Calculated properties

compound & space group & system & method & remark & V/N [Å³/atom] & experimental value \\
\hline
AgCu$_{4}$As$_{3}$S$_{4}$ & Pm & biaxially strained by +0.75% in the (001) plane & PET-MAD-S 1.6 (machine-learned potential) & - & 19.6 & - \\
Mg$_{2}$Cd$_{4}$Se$_{3}$Te$_{3}$ & P3m1 & -1.6% [11$\bar{2}$0] uniaxial strain & PBEsol & - & 30.3 & - \\
Ga5BAs6 & P3m1 & -3% biaxial strain in the (10-10) plane & PBEsol & - & 20.7 & - \\
Re$_{2}$NbHf & C2/m & - & r2SCAN & - & 16.6 & - \\
hexagonal zinc telluride & P6$_{3}$mc & -2% [0001] uniaxial strain & PET-OMat-S+D3(BJ) (machine-learned potential) & - & 27.9 & unstrained ZnTe (P63mc): volume = 27.59 Å³/atom (diffraction) \\
PtPdTeSe$_{3}$ & Pc & - & optB88-vdW & doubtful: it relaxed to a cell whose proportions differ from the given one's by over 8% & 24.5 & - \\
PbSiGe$_{2}$ & Pmm2 & +3% [100] uniaxial strain & LAK & - & 28.3 & - \\
CoCu & P63/mmc & +1.5% biaxial strain in the (0001) plane & MACE-MPA-0 (machine-learned potential) & - & 11.7 & - \\
MnPtAlSn & F-43m & - & PBE & - & 17.4 & - \\
CoPt$_{3}$Si$_{8}$ & R$\bar{3}$m & - & PBE & - & 15.4 & - \\
SbGaN2 & P3m1 & - & SCAN & - & 16.3 & - \\
Ga$_{3}$Sb$_{3}$N$_{4}$As$_{2}$ & Cm & - & PET-OMat-S (machine-learned potential) & - & 18.6 & - \\
Mg (elemental magnesium) & I4/mmm & - & PBEsol & - & 22.4 & Mg (P63/mmc): volume = 23.79 Å³/atom (diffraction) \\
Ni2Ge & P63/mmc & at 20 GPa & r2SCAN & - & 10.6 & - \\
Ge$_{8}$Si$_{7}$C & Cm & under 2 GPa pressure & LDA & - & 19.0 & - \\
MnCu$_{7}$Sb$_{4}$ & Amm2 & -1% [001] uniaxial strain & PBE & - & 16.8 & - \\
Ga$_{2}$AlSb$_{3}$ & P3m1 & - & PBE & - & 30.0 & - \\
Bi2InGaO6 & P-6m2 & - & PET-MAD-S 1.6 (machine-learned potential) & - & 14.3 & - \\
tetragonal CsO2 & I4/mmm & - & revPBE & - & 26.4 & volume = 24.55 Å³/atom (diffraction) \\
CoPd$_{2}$Ni & Cm & - & EAM (force field) & - & 13.1 & - \\
Ag$_{3}$Sb & P$\bar{6}$m2 & - & PET-OMAD-S (machine-learned potential) & - & 19.2 & Ag3Sb (Pmm2): volume = 18.69 Å³/atom (diffraction) \\
Eu5Pt2Ga3 & Cmcm & - & PBE+U & - & 28.5 & - \\
CuIn$_{2}$GeO$_{6}$ & P$\bar{6}$m2 & - & PET-OMat-S (machine-learned potential) & - & 12.1 & - \\
ZrSiO$_{4}$ (zirconium(IV) silicate) & F$\bar{4}$3m & biaxially strained by -1.5% in the (110) plane & PBEsol & - & 23.1 & unstrained ZrSiO4 (I41/amd): volume = 10.90 Å³/atom (diffraction) \\
KNaNiF$_{5}$ & C2/m & - & PBE+U & - & 14.0 & - \\
ordered CoNiSi$_{0.5}$Ge$_{0.5}$ & Pm & -0.75% [001] uniaxial strain & PBEsol & - & 10.8 & - \\
Mg$_{2}$CdZn$_{3}$Te$_{6}$ & P3m1 & - & PBEsol & - & 30.8 & - \\
3C-carborundum & - & under 12 GPa pressure & PET-OMat-S (machine-learned potential) & - & 10.0 & SiC (F-43m) at ambient pressure: volume = 10.35 Å³/atom (diffraction) \\
GaSb (gallium(III) antimonide) & I$\bar{4}$m2 & -1.5% [110] uniaxial strain & LDA & - & 22.0 & - \\
MnP-type NiSi & Pnma & +2.4% uniaxial strain along [001] & PW91 & - & 12.3 & unstrained NiSi (Pnma): volume = 12.09 Å³/atom (diffraction) \\
AgCoO4 & Amm2 & - & SevenNet-0 (machine-learned potential) & doubtful: it relaxed to a cell whose proportions differ from the given one's by over 8% & 11.4 & - \\
Ta4Nb3C7 & R-3m & -1.5% biaxial strain in the (0001) plane & PBEsol & - & 10.8 & - \\